| Formula | Symmetry | Case | Theory | Remark | Result | experimental value |
|---|---|---|---|---|---|---|
| phenakite-type Li₂MoO₄ | - | - | DFT-PBEsol | - | electronic permittivity 2.90 | - |
| delafossite CuGaO₂ | R3̄m, No. 166 | - | PBE0 | - | lattice constant a 2.980 Å; lattice constant c 17.128 Å | a = 2.977, c = 17.171 Å (delafossite) |
| ICl | P2₁/c, No. 14 | - | DFT-HSE06 | it relaxed far from the starting structure | volume 45 Å³ per atom | volume = 35.72 Å³/atom (diffraction) |
| Na₂CdGe₂Se₆ | Cc, No. 9 | at the r2SCAN+rVV10 geometry | G₀W₀@r2SCAN | - | calculated least direct gap 3.00 eV | - |
| C15 ZrFe₂ | Fd3̄m, No. 227 | - | BEEF-vdW | - | isotropic shear modulus 72.8 GPa; isotropic Young's modulus 186 GPa; isotropic Poisson's ratio 0.278; elastic constant C11 218 GPa; elastic constant C12 100 GPa; elastic constant C13 100 GPa | shear modulus = 73.9 GPa (polycrystal, sound velocities), Young's modulus = 186 GPa (polycrystal, sound velocities), Poisson's ratio = 0.26 (polycrystal, derived from the sound-velocity E and G of Okada et al.) |
| NaSc(SeO₃)₂ | Pnma, No. 62 | structure relaxed at the r²SCAN level | mTASK | - | calculated least direct gap 5.34 eV | optical gap = 5.5 eV (298 K, UV-vis diffuse reflectance) |
| InCl₃ | C2/m, No. 12 | - | DFT-HSE06 | - | calculated least direct gap 5.22 eV | - |
| antifluorite K₂Te | - | - | PBE+D3 | - | formation energy -1.0 eV per atom | - |
| orthorhombic La₄Ni₃O₁₀ | Cmce, No. 64 | - | HSE06+D3 | - | formation energy -2.7 eV per atom | - |
| Li₂MoO₃(TeO₃) | P2₁/c, No. 14 | - | vdW-DF3-opt2 | - | calculated band gap 2.9 eV | - |
| tetragonal CsAuBr₃ perovskite | - | - | B3LYP | - | calculated least direct gap 2.03 eV | band gap = 1.6 eV |
| B2 CoAl | - | - | BEEF-vdW | - | lattice constant a 2.858 Å | a = 2.864 Å (β, CsCl type) |
| Zn₂MoO₄(SeO₃) | P2₁, No. 4 | - | DFT-PBEsol | - | calculated least direct gap 3.67 eV | - |
| EuF₃ | Pnma, No. 62 | - | vdW-DF2 | - | spin moment of Eu 5.93 μB | - |
| BaZnF₄ | Cmc2₁, No. 36 | - | revTPSS | - | formation energy -3.1 eV per atom | - |
| dolomite CaMg(CO₃)₂ | R3̄, No. 148 | structure relaxed at the r²SCAN level | RPA | - | cohesive energy 5.53 eV per atom | - |